Simulation summary

Rb2CaBr4 (space group C2/m, No. 12) by HSE06 => a-axis length 14.34 Å, b-axis length 4.404 Å, unit cell dimension c 9.197 Å, crystallographic density D_x 3.424 g cm⁻³, mean nearest-neighbour distance 3.075 Å, conventional unit cell angle β 117.6 deg
RuAsSe(001) slab (space group P21/c, No. 14), t_film = 11.3 Å by PBEsol (remark: doubtful) => electron work function 4.89 eV
ordered HfS1.5Se0.5 (space group Pm, No. 6) by GW (G0W0@r2SCAN) => theoretical E_gap 1.72 eV
La2BiFeO6 (space group R3, No. 146), neutral Cu_i defect, calculated in a cell of 30 atoms by HSE06 => theoretical largest eigenvalue gap in the neighborhood of the Fermi level 1.919 eV, theoretical HOMO-LUMO gap 1.919 eV, M_tot per cell 14 μ_B, maximum atom-resolved spin moment 4.164 μ_B
Cd2Hg3Zn2Te7 (space group P1), Li substituting for Hg (site 3 of 3), 1 in 6 by PET-OMAD-S+D3(BJ) (machine-learned potential) => substitutional energy -1.05 eV
Ra2TeF2(100) slab (space group I4/mmm, No. 139), t_film = 4.4 Å by HLE16 => ionisation energy 4.21 eV
Ag3Rh3Co6Al4 (space group Cm, No. 8) by PET-OMat-S (machine-learned potential) => formation energy per atom -0.15 eV/atom
Ga2Sn2Bi (space group I4/mmm), (101) surface, 3.8 Å film by r2SCAN+rVV10 => electron work function 4.33 eV
Mn3Si2 (space group R-3m) by PBEsol => V/N 12.2 Å3/atom
ordered Ge0.4Si0.6(001) slab (space group C2/c, No. 15), film thickness: 9.3 Å, termination: H by LDA => electron affinity (EA) 3.58 eV
RuCd6 (space group Fm-3m, No. 225) by PBEsol => compression modulus 90 GPa
BaTa3NbO6 (space group Pmmm, No. 47) by PBEsol => V/N 12.8 Å3/atom
WMoSi3C5 (space group R3m, No. 160), P_C defect (next to 1 Mo and 3 Si), 1/20 substitution by PBEsol => substitutional energy 0.32 eV
AuTlS2 (space group P4/mbm), (100) surface, 11.1 Å film by r2SCAN+SOC => electron affinity (EA) 5.03 eV
CrFeCo2(100) slab (space group I-4m2, No. 119), t_film = 5.2 Å by PBEsol (remark: doubtful) => surface energy σ 3.28 J/m²
TiIrO4, slab cut parallel to the (110) plane, ~9 Å thick ({100} of the parent tetragonal lattice) by PBEsol => a-axis length 5.484 Å, b-axis length 5.484 Å, mean nearest-neighbour distance 1.871 Å, distance between the outermost atomic planes 9.029 Å
VCr7(100) slab (space group I4/mmm, No. 139), t_film = 4.0 Å by LDA => density of states within about 0.2 eV of the Fermi energy 1.284 states/eV per atom
LaYSeS (space group R3m, No. 160) by PBEsol => theoretical E_gap 0.00 eV
PbFCl-type cerium oxychloride, neutral V_O defect, calculated in a cell of 24 atoms by PBEsol => density of states within about 0.4 eV of the Fermi energy 2.364 states/eV per atom, spin polarisation of the electronic states near the Fermi level 84.60 %, M_tot per cell 8.001 μ_B, maximum atom-resolved spin moment 0.947 μ_B
NbMoCr4 (space group F-43m) by HSE06 => density of states within about 0.4 eV of the Fermi energy 0.886 states/eV per atom
arsenic triselenide (space group Pnma, No. 62) by PET-OMAD-S (machine-learned potential) => V/N 23.6 Å3/atom; vs measured: As2Se3 (P21/c): volume 25.93 Å³/atom (diffraction)
BaAg2GaSn(100) slab (space group P4/nmm, No. 129), t_film = 9.5 Å by vdW-DF3-opt2 => electron work function 3.75 eV
LiCa2TcH6 (space group Fm-3m, No. 225), neutral O_i defect, 40-site supercell, all Δμ = 0 relative to the elemental phases by SevenNet-l3i5+D3(BJ) (machine-learned potential) => E_form -3.37 eV
NbVW2 (space group F-43m, No. 216), Fe_W defect (next to 4 V and 4 W), with 12.5% iron by r²SCAN => a-axis length 6.263 Å, average nearest-neighbor distance at the 8-coordinate dopant site 2.687 Å, lattice volume change on a per-atom basis -2.141 %